[HSE06] CaZrTi2O7 (space group P-1): calculated band gap = 4.66 eV
[r²SCAN] Ti₄In₂CO (space group P-3m1, #164): bulk modulus = 136 GPa
[r2SCAN+rVV10] BiInS2 (space group P21/m): energy of formation = -0.56 eV/atom
[r²SCAN] Li₂CaBr₄ (space group C2/m, #12): density = 3.08 g/cm³, energy above competing phases = 14 meV/atom, cohesive energy = 3.48 eV/atom
[r²SCAN] Na₃AlAs₂ (010) surface (space group Ibam, #72): ionization energy = 2.85 eV
[r²SCAN] YCu₂Ge₂ (space group I4/mmm, #139): bulk modulus = 111 GPa
[r2SCAN+U] Rb4Fe2O5 (space group C2/c): energy of formation = -1.66 eV/atom
[r²SCAN] VCo (311) surface (space group Fd-3m, #227): surface energy = 2.68 J/m2
[r²SCAN] LiLa₅Si₄ON₁₀ (space group P1, #1): energy of formation = -1.71 eV/atom
[HSE06, on the structure from r2SCAN+U, of the electrons alone, at long wavelengths] CuV2O6 (space group P-1): birefringence = 0.154, refractive index = 2.129
[r²SCAN] BaYCuSe3 (space group Cmcm), (011) surface: surface energy = 0.50 J/m2
[r2SCAN+rVV10] barium zinc orthosilicate (space group P6₃, #173): density = 4.76 g/cm³, energy above competing phases = 14 meV/atom, cohesive energy = 5.71 eV/atom
[r2SCAN, from the optical spectrum] Fe₅SiB₂ (space group I4/mcm, #140): plasma energy of the free electrons = 4.01 eV
[HSE06, with r2SCAN's spin-orbit correction] cubic double perovskite barium magnesium tungstate: calculated band gap in the photodiode = 4.39 eV
[the bands' velocities (r2SCAN, with PBEsol's spin-orbit correction)] CaPtZn₂ (space group Cmcm, #63), spin-orbit: if heavy: plasma energy in r2SCAN = 4.32 eV
[Meep, on r2SCAN] DyCu₆O₈Cl (space group Fm-3m, #225): wire-grid extinction ratio at 193 nm = 17.7 dB, wire-grid transmittance at 193 nm = 37 %
[r²SCAN] rhombohedral barium metatitanate: bulk modulus = 115 GPa; vs expt.: bulk modulus = 124 GPa (rhombohedral perovskite, 175 K, high-pressure neutron powder diffraction)
[Boltzmann equation in r2SCAN+rVV10, with Ge's mass set to 118.7] orthorhombic germanium(II) telluride, temperature: 300, mass of: Ge, mass: 118.7: share of the lattice thermal conductivity that is tunnelling between modes at 300 K by the Boltzmann equation in r2SCAN, with one element's mass changed = 2.00 %, share of the heat-carrying phonons' scattering that is by four-phonon collisions at 300 K by the Boltzmann equation in r2SCAN, with one element's mass changed = 18.0 %, free path beyond which half of the heat is carried at 300 K by the Boltzmann equation in r2SCAN, with one element's mass changed = 21.1 nm, lattice thermal conductivity along a at 300 K by the Boltzmann equation in r2SCAN, with one element's mass changed = 0.79 W/(m K), lattice thermal conductivity along b at 300 K by the Boltzmann equation in r2SCAN, with one element's mass changed = 5.16 W/(m K), lattice thermal conductivity along c at 300 K by the Boltzmann equation in r2SCAN, with one element's mass changed = 2.16 W/(m K)
[r²SCAN] α-Zr (space group P63/mmc): density = 6.44 g/cm³, energy above competing phases = 13 meV/atom, cohesive energy = 5.67 eV/atom, states at Fermi level = 0.77 per eV per atom; vs expt.: density = 6.5 g/cm³ (α), cohesive energy = 6.25 eV per atom (tabulated as surface binding energy, taken equal to cohesive energy)
[HSE06] Y2Si2O7 (space group P21/m): calculated least direct gap = 7.18 eV, calculated band gap with spin-orbit coupling = 7.07 eV
[Boltzmann equation in r2SCAN+rVV10] In2AlSb3 (space group I-4m2): share of the lattice thermal conductivity that is tunnelling between modes at 300 K by the Boltzmann equation in r2SCAN = 0.62 %, ratio of the best direction's lattice thermal conductivity to the worst's at 300 K by the Boltzmann equation in r2SCAN = 1.70, lattice thermal conductivity in its worst direction at 300 K by the Boltzmann equation in r2SCAN = 8.02 W/(m K), mean width of the phonons, as a share of their frequency, in r2SCAN with dispersion forces at 300 K = 0.8 %, mean lattice thermal conductivity at 300 K by the Boltzmann equation in r2SCAN = 11.76 W/(m K)
[PBEsol] SmCo₂Ge₂ (space group I4/mmm, #139) (remark: 4f moments left out): net moment = 0.00 μB/atom
[r2SCAN+U] GdY3V4O16 (space group C222): calculated band gap with spin-orbit coupling = 3.36 eV
[HSE06] KPd₂O₃ (space group R-3m, #166), carriers: holes (remark: or more): hole mass in HSE06 without spin-orbit coupling, in the heaviest direction = 50 mₑ